DFT results

Task: estimate the DFT (PBE) result for rutile GeO2 [P42/mnm].
Answer: mean atomic volume 10 A^3/atom
Experimentally, it has a volume of 9.26 Å³/atom (diffraction).

Q: What does DFT (r2SCAN) give for YAgSn [P6_3mc]?
A: The mean atomic volume is 24 A^3/atom.

Q: What does DFT (PBEsol) give for CoPdNi2Ge2Si2 [Pm] (2 + 2 superlattice)?
A: The mean atomic volume is 13 A^3/atom.

Q: What does PET-OMAD-S (machine-learned potential) give for cubic SrSnO3 [Pm-3m]?
A: The mean atomic volume is 13 A^3/atom.
In the lab, SrSnO3 (Pnma) shows a volume of 13.07 Å³/atom (diffraction).

Q: What does MACE-MPA-0+D3(BJ) (machine-learned potential) give for CuAgIn2S4 [P-4m2] (1 + 1 superlattice)?
A: The mean atomic volume is 23 A^3/atom.

Q: What does PET-MAD-S 1.6 (machine-learned potential) give for WMo2 [Fmmm]?
A: The mean atomic volume is 16 A^3/atom.

Q: What does DFT (PBE) give for Co2NiPtCu4 [P4mm] (1 + 1 superlattice)?
A: The mean atomic volume is 12 A^3/atom.

Task: estimate the PBEsol+D3(BJ) result for Janus SnSSe [P3m1].
Answer: mean atomic volume 23 A^3/atom

Task: estimate the DFT (PBE) result for SnPb [P4/nmm] (2 + 2 superlattice).
Answer: mean atomic volume 30 A^3/atom

Q: What does SevenNet-l3i5 (machine-learned potential) give for CrFeTe2 [Pmma] (1 + 1 superlattice) (remark: not the ground state)?
A: The mean atomic volume is 20 A^3/atom.

Q: What does DFT (r2SCAN) give for ZrTiTa2W2 [Pmma] (1 + 1 superlattice)?
A: The mean atomic volume is 18 A^3/atom.

Task: estimate the PET-OMAD-S (machine-learned potential) result for InGa3P4 [Pmm2].
Answer: mean atomic volume 21 A^3/atom